[PBEsol] orthorhombic Ti2HfCN2 (010) (Imm2), slab thickness = 8.7 Å: workfunction = 3.07 eV
[PBE] WGeSi (I4mm), (110) surface, 9.3 Å film: E_surf = 1.92 J/m²
[HSE06] monoclinic OsRuAl4 (100) (C2/m), slab thickness = 4.2 Å (remark: doubtful: the k-mesh, or the interpolation on it, may be too coarse): workfunction = 3.26 eV
[PBEsol] orthorhombic ordered Hf0.5Ti0.5Si2 (110) (F222), slab thickness = 4.2 Å: workfunction = 3.65 eV
[EAM (force field)] cubic Al3Au (Pm-3m): V/N = 16.8 Å³/atom
[LDA] monoclinic MnPSe3 (C2/m), two-dimensional structure, layer count 2: net spin moment = 0.93 Bohr magnetons per atom
[PBE] TaMo3N4, thin (10-10)-oriented layer, thickness ≈ 7 Å, C substituted for the outermost N: workfunction = 4.82 eV
[PBE] fcc Ni: V/N = 10.9 Å³/atom; vs measured: volume 10.94 Å³/atom (diffraction)